Compound  Space group  Case  Functional  Result  experiment
ZrSi7C8  Pm  -  DFT-PBE  electron effective mass 0.46 mₑ  -
SnGe3Se2Te2  Pm  -1.5% biaxial strain in the (001) plane, other dimensions held  HSE06@PBE  calculated Eg^dir 0.831 eV  -
Bi3Sb3SeS2Te6  -  isolated sheet  PBE+D3(BJ)  calculated band gap 0.9 eV  -
KOs2S6  Fd-3m  -  DFT-PBE  volumetric mass density 4.682 g/cm^3; nearest-neighbor distance averaged over all atoms 2.472 angstrom; length of lattice vector a 12.02 angstrom; mean bond length between the K site and its 6 nearest neighbours 3.526 angstrom  -
CdHgSe2  P3m1  -  PET-OMat-S+D3(BJ) (machine-learned potential)  B0 49 GPa  -
In2GaAlAs4  Pmm2  sheared by +3.6% between the [100] and [001] axes  DFT-PBE  nearest-neighbor distance averaged over all atoms 2.532 angstrom; shortest Ga–neighbor distance in the first coordination shell 2.503 angstrom; longest Ga–neighbour distance in the first coordination sphere 2.544 angstrom  -
PdNi2Si3  P4mm  -1% uniaxial strain along [100]  DFT (LDA)  unit cell dimension c 14.35 angstrom; volumetric mass density 7.075 g/cm^3; nearest-neighbor distance averaged over all atoms 2.315 angstrom; shortest Pd–neighbor distance in the first coordination shell 2.401 angstrom; longest Pd–neighbour distance in the first coordination sphere 2.760 angstrom; average transverse strain 0.483 %  -
CoPt3Si4  Pm  -  DFT (LDA)  N(E) within ~0.2 eV of EF 0.282 states/eV per atom  -
FeCo2Ni  P4/mmm  -  SevenNet-l3i5 (machine-learned potential)  formation energy 0.0 eV per atom  -
MnFe2Pd3Ni6  Pmm2  +1.6% biaxial strain in the (001) plane  PET-OMat-S (machine-learned potential)  average volume per atom 13 Å3/atom  -
TaNb4P5  P-6m2  +1% isotropic strain within the (0001) plane  DFT-PBE  calculated band gap 0.0 eV  -
In5PAs2Sb2  R3m  +1% isotropic strain within the (0001) plane  DFT-PBE  length of lattice vector a 4.514 angstrom; unit cell dimension c 54.55 angstrom; volumetric mass density 5.166 g/cm^3; nearest-neighbor distance averaged over all atoms 2.710 angstrom; shortest P–neighbor distance in the first coordination shell 2.581 angstrom; longest P–neighbour distance in the first coordination sphere 2.705 angstrom  -
HfTaNbN3  P2_1/m  -2.4% uniaxial strain parallel to [100]  DFT-PBEsol  longest Ta–neighbour distance in the first coordination sphere 2.221 angstrom; average transverse strain 0.732 %  -
NbVO4  I41md  -  DFT-PBEsol  average volume per atom 11 Å3/atom  -
zinc-blende AlSb  -  +3% isotropic strain within the (111) plane  r2SCAN+SOC  average volume per atom 31 Å3/atom  unstrained AlSb (F-43m): volume = 28.86 Å³/atom (diffraction)
VReIr6  P-6m2  -  DFT-PBE  N(E) within ~0.2 eV of EF 0.677 states/eV per atom  -
Ti2Sn3O10  P-42_1m  -  rigid-ion Morse (force field)  Debye temperature from elastic constants 666.9 K  -
RbF  F-43m  -  DFT-PBE  VRH shear modulus G 2.87 GPa; Young's modulus E in the Hill approximation 8.17 GPa; relative energy (rocksalt phase = 0) 74.16 meV atom⁻¹; Poisson's ratio (Voigt–Reuss–Hill average) 0.423  RbF (NaCl structure, Fm-3m): shear modulus = 12.84 GPa (polycrystal, 298 K, Voigt-Reuss-Hill average of single-crystal constants, from single-crystal elastic constants), Young's modulus = 33.35 GPa (polycrystal, 298 K, Voigt-Reuss-Hill average of single-crystal constants, from single-crystal elastic constants); RbF (rock salt, Fm-3m): Poisson's ratio = 0.303 (single crystal, 300 K, Hill average from single-crystal constants, ultrasonic pulse)
KS2VO7  P1  -  DFT (r2SCAN)  net spin moment 0.2 μB/atom  -
WMoSeTe3  P3m1  +2.4% isotropic strain within the (0001) plane  GW (G0W0 from PBE)  calculated band gap 0.7 eV  -
Co2FeAl  Fm-3m  -  DFT-PBEsol  average volume per atom 11 Å3/atom  -
CuAlO2  I-42d  +1.6% isotropic strain within the (001) plane  DFT-PBEsol  calculated band gap 0.0 eV  -
KLiSe2  P63/mmc  -  DFT-PBEsol  formation energy -0.8 eV per atom  -
MnAl  Pm-3m  -  DFT-PBEsol  average volume per atom 12 Å3/atom  -